We ran SevenNet-l3i5+D3(BJ) (machine-learned potential) on SiCl3 (C2/m) and found that its average volume per atom is 29.4 Å3/atom.

We ran LDA on CsI3 (I4/mmm) and found that its E_form is -1.06 eV atom⁻¹. As measured, CsI3 (Pnma) has a formation enthalpy of -361.9 kJ/mol (298.15 K, National Bureau of Standards evaluation of measurements).

When InGaZnO4 (R3m) (-1.5% uniaxial strain along [0001]) is calculated with PBEsol, the mean lateral strain ε_lat is 0.513 %.

When NaBiZr2O6 (R3) (-2% biaxial strain in the (10-10) plane) is calculated with HSE06@PBE, the calculated energy band gap is 4.28 eV.

We ran PET-OMAD-S (machine-learned potential) on Cd2ZnSe3 (P3m1) (-1.5% biaxial strain in the (11-20) plane) and found that its strain energy is 2.791 meV per atom and its average in-plane normal stress (+ tensile, − compressive) is -1.132 GPa.

When Dy2Co2In3 (Pnma) is calculated with PBE, the a-axis lattice constant is 18.12 Å, the lattice parameter b is 4.283 Å and the c is 7.428 Å.

When ZrGe (Fm-3m) is calculated with PBEsol, the density is 6.875 g cm⁻³, the average distance from each atom to its closest neighbor is 2.705 Å, the a-axis lattice constant is 5.410 Å and the average of the 6 shortest interatomic distances from the Zr site is 2.705 Å.

We ran SevenNet-0 (machine-learned potential) on Cs2LiBiBr6 (P4/mmm) and found that its Voigt–Reuss–Hill shear modulus is 6.88 GPa, its Hill-averaged Young's modulus is 18.32 GPa, its elastic stiffness c11 is 41.25 GPa, its elastic stiffness c12 is 14.67 GPa, its elastic stiffness c13 is 11.10 GPa and its elastic stiffness c33 is 19.18 GPa.